DFT results

Pb₃SSeTe [No. 156] by hybrid DFT (HSE06) → calculated band gap 0.85 eV
NaCl-type sodium bromide, +2.4% biaxial strain in (001), no Poisson relaxation by HSE06@PBE → calculated band gap 5.02 eV [experiment: unstrained NaBr (NaCl structure, Fm-3m): band gap = 7.5 eV]
BaSrCd4Si4 [Cm], +3% biaxial strain in the (001) plane, other dimensions held by PBE+D3 → calculated band gap 0.00 eV
SnSi₇C₈ [No. 8], sheared by +4.5% between the [001] and [010] axes by GFN1-xTB (tight binding) → calculated band gap 2.07 eV
InAlSb₂ [No. 160], -1% uniaxial strain parallel to [0001] by PBE0@PBE → calculated band gap 1.46 eV
InGaSe2 [R3m], at 4 GPa by DFT (LDA) → calculated band gap 0.32 eV
rhombohedral germanium selenide by hybrid DFT (HSE06) → calculated band gap 0.69 eV [experiment: GeSe (orthorhombic): band gap = 1.2 eV (approximate value)]
LuTaO₄ (lutetium tantalate) [No. 5] by HSEsol → calculated band gap 4.49 eV
Bi₂Sb₂Se₃STe₂ [No. 6] by PBE+D3(BJ) → calculated band gap 0.54 eV
ZrTiSe₂Te₂, free-standing 2D crystal, biaxially strained in plane by +0.75% by hybrid DFT (HSE06) → calculated band gap 0.00 eV
InNaO [P4/mmm] by r²SCAN+rVV10 → calculated band gap 0.00 eV
MgCd₃Zn₂O₆ [No. 8], +1.6% biaxial strain in (001), no Poisson relaxation by PBEsol+U → calculated band gap 0.41 eV
Ti₆GaAs [No. 187] by RPBE → calculated band gap 0.00 eV
C54 RuAl₂, -1% uniaxial strain parallel to [100] by DFT-PBEsol → calculated band gap 0.00 eV [experiment: unstrained RuAl2 (Fddd): band gap = 0.3 eV (polycrystal, 95% dense, Arrhenius fit of resistivity above 500 K)]
Ti2SeS [Pmm2], +2.4% biaxial strain in the (010) plane by DFT (r2SCAN) → calculated band gap 0.00 eV
Al₃B₃N₅As [No. 156] by hybrid DFT (HSE06) (remark: doubtful: the cells may differ in a second way, such as a distortion that only some of them made, so their differences needn't come from the stated change) → calculated band gap 0.00 eV